Calculated properties

TaNiP (Pnma) was studied in r²SCAN, where its cell volume per atom equals 12.7 Å^3/atom.
Within r²SCAN, iron monoaluminide (P4/mmm) is found to have a cell volume per atom of 12.6 Å^3/atom. In the lab, FeAl (Pm-3m) shows a volume of 12.32 Å³/atom (diffraction).
KBa2Nb2MoO9 (P-3m1) was studied in r²SCANh, where its cell volume per atom equals 13.4 Å^3/atom.
Ca5Ge2Te2 (Cmce) was studied in r²SCAN, where its cell volume per atom equals 28.1 Å^3/atom.
Within r²SCAN, LaNb4S8 (P63/mmc) is found to have a cell volume per atom of 22.0 Å^3/atom.
TaW2MoTcO15 (P-1) was studied in r²SCAN, where its cell volume per atom equals 14.1 Å^3/atom.
Within r²SCAN+U, LiLa7Ni8O16(O2)8 (P1) is found to have a cell volume per atom of 13.0 Å^3/atom.
Within r²SCAN, KCaReO5 (Cmcm) is found to have a cell volume per atom of 15.6 Å^3/atom.
Ca23PdSn4O32 (Cmmm) was studied in r²SCANh, where its cell volume per atom equals 14.2 Å^3/atom.
Within r²SCAN+rVV10, LiCuCdSiSe4 (I-4) is found to have a cell volume per atom of 22.7 Å^3/atom.
zinc antimony nitride (Imm2) was studied in r²SCAN+rVV10, where its cell volume per atom equals 12.8 Å^3/atom.
BeCN2 (Pna21) was studied in HSE06, where its cell volume per atom equals 6.1 Å^3/atom.
CaNi(CO3)2 (R-3) was studied in r²SCAN+U+rVV10, where its cell volume per atom equals 10.4 Å^3/atom.
Within r²SCAN+rVV10, Hg2GeTe2Se2 (C2) is found to have a cell volume per atom of 29.6 Å^3/atom.
BaMg2Pt (Cmcm) was studied in r²SCAN+rVV10, where its cell volume per atom equals 26.4 Å^3/atom.
Within r²SCAN, RhIr (I41/amd) is found to have a cell volume per atom of 13.9 Å^3/atom.
MgHf6N3S6 (Cmc21) (no spin) was studied in r²SCAN, where its cell volume per atom equals 16.8 Å^3/atom.
Si2(CN2)N2 (Aea2) was studied in r²SCAN+rVV10, where its cell volume per atom equals 13.1 Å^3/atom.
Within PBEsol, La5AlS4 (I4/m) is found to have a cell volume per atom of 25.8 Å^3/atom.
Within r²SCAN, VWC2 (P63/mmc) is found to have a cell volume per atom of 9.6 Å^3/atom.
Within PBEsol, KV2O5 (Pmmn) is found to have a cell volume per atom of 14.2 Å^3/atom.
La2MgSiO6 (R-3) was studied in r²SCAN, where its cell volume per atom equals 11.1 Å^3/atom.
Within r²SCAN+rVV10, K2Ba5F12 (R-3m) is found to have a cell volume per atom of 20.1 Å^3/atom.
Within r²SCAN, cubic Laves phase YRh2 is found to have a cell volume per atom of 17.6 Å^3/atom. In experiments on it, the volume is 17.49 Å³/atom (diffraction).